Simulation summary

Crystal, Space group, System, Theory, Remark, Result, expt.
AlCuPtTi, F-43m, -, r2SCAN+rVV10, -, V/N 14 Å3/atom, -
YLuH2O2S2, Pm, -, TASK, -, strong-absorption edge at α = 10 × 10⁴ cm⁻¹ 4.925 eV; reflectance R at λ = 589 nm 12.18 %; index of refraction n for 589 nm light 2.072; imaginary part of the refractive index at 589 nm 0.000; index of refraction n for 193 nm light 2.511; imaginary part of the refractive index at 193 nm 0.987, -
VSn2PtTe8, P-3m1, -, r2SCAN+rVV10, -, DOS within ~0.4 eV of E_F 0.516 states/eV per atom; spin polarization around the Fermi energy 35.05 %; largest on-site spin moment 2.013 μB, -
LaBi, P4/mmm, on the lattice of LaSb, N12, -, incompressibility 76 GPa, "LaBi (rock salt (B1), Fm-3m): bulk modulus 52 GPa (powder, high-pressure synchrotron XRD)"
KNbSe2, P63/mmc, -, r2SCAN, -, "elastic stiffness constant C33 133.4 GPa; elastic stiffness constant C44 39.30 GPa; Voigt-Reuss-Hill Poisson ratio ν_VRH 0.235; speed of sound (longitudinal, polycrystalline) 4.742 km s⁻¹; transverse sound velocity v_t of the polycrystalline aggregate 2.791 km s⁻¹; elastic Debye temperature θ_D 324.1 K", -
LiMnRu2, R-3m, at p = 6 GPa, TASK, -, calculated bandgap 0.0 eV, -
LaAgAsF, P4/nmm, -, v2-sregTM, doubtful: the gap is so narrow that the bands may be crossed or inverted, calculated minimum direct band gap 0.155 eV, -
TaTiW4, C2/m, -1.6% [010] uniaxial strain, r2SCAN, -, calculated bandgap 0.0 eV, -
Ba2F6Fe, I4/mmm, spin polarization neglected, r2SCAN, -, V/N 14 Å3/atom, -
CdMgO4Zn2, R3m, "(11-20) biaxial strain, ε = +2%", PBEsol, -, calculated minimum direct band gap 0.260 eV, -
gamma-Ge4O9Pb, -, -, HSEsol, -, calculated minimum direct band gap 5.336 eV, -
TaMo3Se8, P-6m2, -0.8% biaxial strain in the (0001) plane, r2SCAN+rVV10, -, DOS within ~0.4 eV of E_F 0.205 states/eV per atom, -